Crystal; Space group; System; Theory; Volume [Å³ per atom]; measured
C14H10Br4FeS9; P-1, no. 2; at p = 4 GPa; r²SCAN+D3(BJ); 13; C14H10Br4FeS9 (P-1) at ambient pressure: volume = 16.32 Å³/atom (296 K, diffraction)
V3Si5Ge; C2; -; r²SCAN+SOC; 13; -
Bi2O2Te; I4/mmm, no. 139; (100) biaxial strain, ε = +1.6%; r2SCAN; 21; -
TlGaF6; R-3, no. 148; -; r2SCAN; 13; -
Y4Sb3Se; Pmm2, no. 25; -; PBEsol; 28; -
orthorhombic tridymite (SiO2); C2221, no. 20; -; PET-OMat-S (machine-learned potential); 16; volume = 15.08 Å³/atom (diffraction)
TiVMo2N2; Amm2, no. 38; -; HSE06; 12; -
CdHgZn2Se4; Pm, no. 6; -; HSE06; 26; -
Cu7S5SeTe; R3m, no. 160; -; PET-OMat-S (machine-learned potential); 19; -
Nb3Ru6Ti2Al; Immm; -; HSE03; 15; -
NpNi2; Fd-3m, no. 227; -; rVV10; 15; volume = 14.90 Å³/atom (diffraction)
Xe; Im-3m, no. 229; -; r²SCAN+D3(BJ); 63; -